According to HSE06@PBE, tetragonal ZrO2(100) in P42/nmc, tetragonal (t_film = 10.7 Å) has a computed minimum direct band gap of 5.412 eV. In the lab, ZrO2 (tetragonal, P42/nmc) shows a smallest direct gap of 5.87 eV (film, nanostructure, 5 nm layers in Al2O3 nanolaminate, Al2O3 absorption subtracted, optical transmission and reflection).

According to HSE06@PBE, trigonal Cd2HgS2Se in P3m1, trigonal has a computed minimum direct band gap of 0.964 eV.

At the PBEsol+D3(BJ) level, trigonal Zn2SeTe(11-20) in P3m1, trigonal (t_film = 8.4 Å) shows a computed minimum direct band gap of 1.897 eV. Measurements on bulk ZnSe0.5Te0.5 (alloy, F-43m) find a band gap of 2.3 eV.

According to PBE, orthorhombic Ga3P2Sb(010) in Imm2, orthorhombic (t_film = 12.2 Å) has a computed minimum direct band gap of 0.670 eV. Measurements on Ga3P2Sb (alloy, F-43m) find a band gap of 1.65 eV (film).

According to PBEsol, chalcopyrite CuInSe2(110) (t_film = 12.2 Å) has a computed minimum direct band gap of 0.451 eV. When bulk CuInSe2 (chalcopyrite, I-42d) is measured, the band gap is 1.04 eV (300 K).

According to WC, the (100) surface of In2GaP3 in I-4m2 (4.0 Å film) has a computed minimum direct band gap of 1.531 eV.

According to PBEsol, monoclinic HfTiO4 in P21/m, monoclinic has a computed minimum direct band gap of 3.635 eV.

According to vdW-DF-cx, the (10-10) surface of wurtzite AlP in P63mc (16.8 Å film) has a computed minimum direct band gap of 1.902 eV. When bulk AlP (zincblende, F-43m) is measured, the smallest direct gap is 3.63 eV (4 K, optical).

According to HSE06, wurtzite SiGe in P63mc has a computed minimum direct band gap of 1.117 eV.

According to HSE06@PBE, orthorhombic CsO(010) in Immm, orthorhombic (t_film = 9.5 Å) has a computed minimum direct band gap of 2.565 eV.

At the HSE06@PBE level, orthorhombic CsPbBr3(010) (t_film = 4.5 Å) shows a computed minimum direct band gap of 4.710 eV.

According to HSE06@PBE, a slab cut parallel to the (010) plane of HfZrO4 (film thickness ~10 Å, plane indexed on the ordered lattice) has a computed minimum direct band gap of 5.202 eV.